In the lab, COS (R3m) shows a highest zone-centre phonon of 2004 cm⁻¹ (film, 65 K, infrared transmission at normal incidence). DFT (LDA) gives rhombohedral carbonyl sulfide (R3m, No. 160) (under 1 GPa pressure) (remark: without LO-TO splitting) a highest Γ-point phonon frequency of 2032 cm^-1.

MEAM (force field) predicts that tetragonal Al$_{4}$Co$_{5}$ (I4/mmm, No. 139) (biaxial ε$_{∥}$ = -3%, (001) plane) has a mean atomic volume of 12.1 Å³ per atom.

SCAN predicts that monoclinic GeIrPtSi (Pm, No. 6) has a DOS near E$_{F}$ (about ±0.2 eV) of 0.142 states/eV per atom.

DFT-PBEsol predicts that monoclinic CoHfPd$_{2}$Si$_{4}$ (Pm, No. 6) has a formation enthalpy of -0.57 eV/atom.

AM05 predicts that orthorhombic PRuTa (Pnma, No. 62) (remark: doubtful: it includes the strain energy of another functional's geometry) has a formation enthalpy of -0.88 eV/atom.

DFT-PBEsol predicts that tetragonal Au$_{2}$InZr$_{3}$ (P4/mmm, No. 123) has a formation enthalpy of -0.50 eV/atom.

HLE17 predicts that BNH5Br (Cmc21) has a calculated direct band gap of 6.718 eV.

DFT-r2SCAN predicts that CuAl2-type iron digermanide (+3% shear, axes [110] and [001]) (remark: doubtful) has a strain energy of 2.134 meV atom⁻¹ and a tangential stress of 1.526 GPa.

DFT-PBEsol gives cubic FeIr$_{12}$Mn$_{3}$ (Im-3m, No. 229) a mean atomic volume of 13.4 Å³ per atom.

MACE-MPA-0 (machine-learned potential) predicts that Mg3Cu2In2 (R-3m) has a bulk modulus of 51 GPa.

PET-OMAD-S (machine-learned potential) predicts that tetragonal AlMgTe$_{4}$Tl (I-4, No. 82) has a VRH shear modulus G of 13.44 GPa, an isotropic Young's modulus in the Voigt–Reuss–Hill (VRH) scheme of 34.41 GPa, a stiffness matrix element C11 of 37.08 GPa, a stiffness matrix element C12 of 22.95 GPa, a stiffness matrix element C13 of 19.43 GPa and a stiffness matrix element C33 of 36.96 GPa.

DFT-r2SCAN predicts that tetragonal AgF$_{4}$La (P4/mmm, No. 123) has a frequency of the lowest Γ-point optical mode (negative values denote imaginary frequencies) of 79.97 cm^-1.